First-principles data

1. AlFeLa2O6 in C2/m, monoclinic, Cd_Fe defect, on 1 of 4 sublattice sites: DD-r²SCANH (remark: not the ground state) calculated largest energy gap near the Fermi level 1.933 eV, calculated ε(lowest unoccupied) − ε(highest occupied) 1.933 eV, total magnetic moment per cell 14 μB, largest on-site spin moment 4.162 μB
2. AgAlO2 in Pna21, As substituting for Al, 1 in 8: r²SCAN lattice parameter a 5.450 Å, lattice parameter b 7.035 Å, c 5.356 Å, average distance from the impurity site to the 4 nearest atoms 1.864 Å, per-atom volume change ΔV/V_0 0.290 %
3. ordered W0.75Mo0.25Ru3 in Pmm2, orthorhombic, neutral B_i defect, supercell size: 32 atoms, reference: pure elements: r²SCAN+SOC (remark: doubtful: it includes the strain energy of another functional's geometry) formation energy -0.07 eV
4. Al2InN6Sc3 in Pm, monoclinic, Zr_Sc defect (site 2 of 3), on 1 of 6 sublattice sites: PBEsol substitution energy E_sub 0.82 eV
5. MgCd2S2Te in P3m1: LDA (remark: doubtful: the gap is so narrow that the bands may be crossed or inverted) calculated band-gap energy 0.03 eV
6. (11-20)-oriented 15R-zinc sulfide surface, t_film = 7.6 Å: LDA electron affinity (EA) 3.69 eV; vs experiment: ZnS (phase not stated): electron affinity 3.82 eV (300 K)
7. CRh2RuY in Cmmm, orthorhombic, Ir_Rh defect, on 1 of 12 sublattice sites: LDA (remark: doubtful: it includes the strain energy of another functional's geometry) substitution energy E_sub 0.22 eV
8. (010)-oriented AlGaInP3 surface in Cc, monoclinic, t_film = 5.9 Å: WC (remark: doubtful: it includes the strain energy of another functional's geometry) γ_surf 0.96 J/m2
9. MoNbTa7 in Imm2, orthorhombic: PBEsol calculated band-gap energy 0.00 eV
10. α-bismuth ferrite, K_Bi defect, on 1 of 8 sublattice sites: mBJ total magnetic moment per cell 2 μB, largest on-site spin moment 3.998 μB
11. CuMg2Sc3 in P4/mmm, tetragonal: PBEsol average volume per atom 20.7 Å3/atom
12. VRh3 in Pm-3m, Y substituting for V, 1 in 8: r²SCAN substitution energy E_sub -0.24 eV
13. CdCN2 (cadmium cyanamide) in R-3m, rhombohedral, Zr_Cd defect, on 1 of 8 sublattice sites: PBEsol substitution energy E_sub -1.53 eV
14. CuNi, (001) slab, ≈12 Å thick, Cu → Mn substitution at the outermost Cu sites: r²SCAN D(E) averaged from about 0.2 eV below to about 0.2 eV above E_F 0.847 states/eV per atom, spin polarization P close to the Fermi level -52.63 %, largest on-site spin moment 4.040 μB
15. (001)-oriented AuCsTe surface in Pmma, orthorhombic, t_film = 14.5 Å: PBEsol electron affinity (EA) 2.39 eV
16. Co2CuNi2, (10-10) slab, ≈8-Å-thick layer with the outermost Ni substituted by Ir, indices in the ordered crystal's lattice basis: HSE12s calculated band-gap energy 0.00 eV
17. Au7Cu2 in P-62m: EAM (force field) (remark: without LO-TO splitting) highest Γ-point phonon frequency 200 cm⁻¹
18. GeSbTe in Pnna, orthorhombic, 2D slab, layer count 1: rVV10 electron affinity (EA) 4.06 eV
19. Cd9SSe3Te5 in P31m, trigonal, dopants close together: LDA (remark: doubtful: it includes the strain energy of another functional's geometry) pair interaction energy (negative = attractive) 0.113 eV
20. Sc3Hf2ZrIr6 in Cmmm: PBEsol E_form -0.92 eV atom⁻¹
21. (100)-oriented AlAs3BGa surface in Imm2, orthorhombic, t_film = 11.3 Å: PBEsol (remark: doubtful) work function φ 4.77 eV
22. Ag3Sc4Zr in P4/mmm, tetragonal, neutral V_Ag defect (14-fold site), 32-atom host supercell: HSEsol D(E) averaged from about 0.4 eV below to about 0.4 eV above E_F 0.782 states/eV per atom
23. (0001)-oriented AsFr3 surface in P63/mmc, hexagonal, t_film = 17.0 Å: r²SCAN+D3(BJ)+SOC D(E) averaged from about 0.2 eV below to about 0.2 eV above E_F 0.668 states/eV per atom
24. (11-20)-oriented ordered Rb0.8K0.2H surface in R-3m, rhombohedral, t_film = 6.2 Å: HSE06 extent of the slab's atomic coordinates along the surface normal 4.101 Å, smallest interatomic separation 2.789 Å
25. (11-20)-oriented MoN2Zn surface in P63/mmc, hexagonal, t_film = 5.8 Å: SG4 (remark: doubtful: it includes the strain energy of another functional's geometry) γ_surf 2.74 J/m2
26. Cr3Pt2W3 in R32, rhombohedral: LDA D(E) averaged from about 0.4 eV below to about 0.4 eV above E_F 1.107 states/eV per atom, spin polarization P close to the Fermi level -8.33 %, largest on-site spin moment 0.587 μB
27. Mg5NiO6 in C2/m, monoclinic, neutral H_i defect, supercell size: 36 atoms, reference: pure elements: HSE06 (remark: doubtful: it includes the strain energy of another functional's geometry) formation energy 2.32 eV
28. ordered Ta0.5Nb0.5W in F-43m, cubic: r²SCAN+SOC E_form -0.06 eV atom⁻¹
29. Mg2Ru2Sn in P4/mbm, tetragonal: SG4 (remark: doubtful: it includes the strain energy of another functional's geometry) E_form -0.04 eV atom⁻¹
30. (100)-oriented Hf2In3Mg surface in Cmmm, orthorhombic, t_film = 8.3 Å: r²SCAN D(E) averaged from about 0.2 eV below to about 0.2 eV above E_F 0.568 states/eV per atom
31. SSeW in Pnnm, orthorhombic, 2D slab, layer count 2: HSE06+D3 calculated direct band gap 2.186 eV; vs experiment: SSeW (alloy, P63/mmc): optical gap 1.77 eV (1 layer, micro-photoluminescence peak)
32. AuLa2Pd4Sb3 in C222, orthorhombic, Cu_Pd defect (site 2 of 3), on 1 of 12 sublattice sites: HSE06 (remark: doubtful: it includes the strain energy of another functional's geometry) substitution energy E_sub 0.96 eV